Formula, Symmetry, System, Theory, Result, experiment
YSc2InN4, "Cmmm, #65", ε_biax = -0.5% in the (001) plane, sX-LDA, calculated minimum direct band gap 1.545 eV; energy difference ΔE with respect to the unstrained lattice 0.994 meV per atom; avg. in-plane stress (+ = tension) -2.313 GPa, -
CsNaO, "P4/nmm, #129", -, evGW0@PBEsol, calculated minimum direct band gap 2.936 eV, -
CsRbV2N4, "F-43m, #216", uniaxial strain ε = -1% along [110], DD-RSH-CAM, calculated minimum direct band gap 1.388 eV, -
Li3VO4, I-42m, -, DSH, calculated minimum direct band gap 8.094 eV, "Li3VO4 (Pmn21): optical gap 3.87 eV (single crystal, UV-visible transmission edge)"